DFT results

DFT-PBEsol gives zinc blende CdTe (No. 216) (at 1.5 GPa) (remark: doubtful) a static k value of 11.8. As measured, CdTe (zincblende, F-43m) at ambient pressure has a static permittivity of 10.2 (300 K).
DFT (LDA) predicts that AgAuS (Cmcm) (remark: doubtful: it relaxed to a cell whose proportions differ from the given one's by over 8%; without LO-TO splitting) has a top zone-centre optical mode of 278 1/cm.
PET-OMAD-S (machine-learned potential) gives rhombohedral GeTe (-2% biaxial strain in the (0001) plane) a volume of 25.7 Å³/atom. In the lab, unstrained GeTe (Fm-3m) shows a volume of 26.81 Å³/atom (diffraction).
LAK predicts that InGaAlN3 (P3m1) (-1.6% biaxial strain in the (0001) plane) has a strain energy per atom of 7.822 meV per atom and an avg. in-plane stress (+ = tension) of -6.084 GPa.
LAK gives Ag2InGaTe4 (No. 82) (remark: doubtful: it includes the strain energy of another functional's geometry) a formation energy per atom of -0.37 eV atom⁻¹.
PET-OMat-S (machine-learned potential) predicts that HfNiSi (F-43m) has a volume of 16.0 Å³/atom.
PET-OMAD-S (machine-learned potential) predicts that CuAu-I AlGaAs2 has a volume of 22.8 Å³/atom.
DFT-PBEsol gives NiAs-type IrSn (-1.6% biaxial strain in the (0001) plane) a DOS near E_F (about ±0.2 eV) of 0.368 states/eV per atom, an average band velocity magnitude at E_F of 8.421 10⁵ m/s, a direction-averaged Drude plasma frequency of 6.478 eV, an intraband plasma frequency ω_p (E ∥ ab) of 7.015 eV, a free-carrier plasma energy in the c direction of 5.239 eV and a product of resistivity and electron mean free path, averaged over directions of 10.86 10⁻¹⁶ Ω m².
DFT-PBE gives NbRe2 (P-3m1) (remark: doubtful) an average band velocity magnitude at E_F of 6.336 10⁵ m/s.
DFT-PBEsol gives c-BN (remark: without LO-TO splitting) a top zone-centre optical mode of 1047 1/cm. In experiments on it, the highest zone-centre phonon is 1056 cm⁻¹ (zinc blende (cubic), Raman scattering).
DFT-PBEsol predicts that Tl (No. 194) has a stiffness matrix element C13 of 30.56 GPa, a stiffness matrix element C33 of 62.93 GPa, a stiffness matrix element C44 of 9.79 GPa and a Poisson's ratio ν_H in the Hill approximation of 0.419. In experiments on Tl (P63/mmc), the C13 is 29 GPa (single crystal, 300 K), the C33 is 52.8 GPa (hexagonal, single crystal, 298 K, adiabatic), the C44 is 7.3 GPa (hcp, 300 K) and the Poisson's ratio is 0.45 (α-Tl, hcp).
HSE06@PBE gives Ga2AlP2Sb (No. 119) (on the lattice of Ga2AlP2As) a calculated E_g (direct) of 1.290 eV.
DFT-PBEsol gives α-Ti (No. 194) (-1.2% biaxial strain in the (0001) plane) a strain perpendicular to the (0001) plane of 1.056 %.
SevenNet-0 (machine-learned potential) predicts that NaTl-type LiGa has a formation energy per atom of -0.32 eV atom⁻¹. When it is measured, the formation enthalpy is -69 kJ/mol (by direct reaction calorimetry).
DFT-PBEsol gives TaW2Mo (No. 47) (remark: without LO-TO splitting) a top zone-centre optical mode of 254 1/cm.
DFT-r2SCAN predicts that LiAg (No. 129) (4 + 4 superlattice) has a volume of 17.9 Å³/atom. Experiment gives LiAg (Pm-3m) a volume of 15.90 Å³/atom (diffraction).